Simulation summary

[PBE] ScGaAl2N4 [Cm], +0.8% biaxial strain in the (010) plane: lowest zone-center optical phonon frequency (negative if imaginary) = 171.7 cm⁻¹, mean high-frequency relative permittivity = 5.596, direction-averaged n(0) = 2.365
[LDA] Li₂Hf₂O₅ [P4/mmm]: lowest zone-center optical phonon frequency (negative if imaginary) = -203.5 cm⁻¹
[PBE] β-Si₃N₄, starting from the P63 structure: lowest zone-center optical phonon frequency (negative if imaginary) = 176.8 cm⁻¹, mean high-frequency relative permittivity = 4.267; vs experiment: electronic permittivity = 4
[PET-OMat-S (machine-learned potential)] Ni₂HgSi [P4/mmm], 8 GPa: lowest zone-center optical phonon frequency (negative if imaginary) = 77.54 cm⁻¹
[PBEsol] K₂ClBr [C2/m], applied [100]–[010] shear of +6.75%: lowest zone-center optical phonon frequency (negative if imaginary) = 55.30 cm⁻¹, mean high-frequency relative permittivity = 2.506, direction-averaged n(0) = 1.583
[EAM (force field)] L10 NiFe [P4/mmm]: lowest zone-center optical phonon frequency (negative if imaginary) = 200.1 cm⁻¹
[PBEsol] CuPt-ordered InGaSb₂ [R3m]: lowest zone-center optical phonon frequency (negative if imaginary) = 33.38 cm⁻¹
[CHGNet 0.3.0 (machine-learned potential)] HfMoTi₂O₈ [Cmmm]: lowest zone-center optical phonon frequency (negative if imaginary) = -145.7 cm⁻¹
[MACE-MPA-0 (machine-learned potential)] PbSi₄Ge₅ [R3m]: lowest zone-center optical phonon frequency (negative if imaginary) = 32.97 cm⁻¹
[r2SCAN] CrBO₃ [R3̄c]: lowest zone-center optical phonon frequency (negative if imaginary) = 274.9 cm⁻¹
[SevenNet-0 (machine-learned potential)] Al₃P₂As [P3m1]: lowest zone-center optical phonon frequency (negative if imaginary) = 84.14 cm⁻¹
[PBEsol] beta-Ge3N4 [P63/m], +2% biaxial strain in the (0001) plane: lowest zone-center optical phonon frequency (negative if imaginary) = 105.6 cm⁻¹, mean high-frequency relative permittivity = 5.350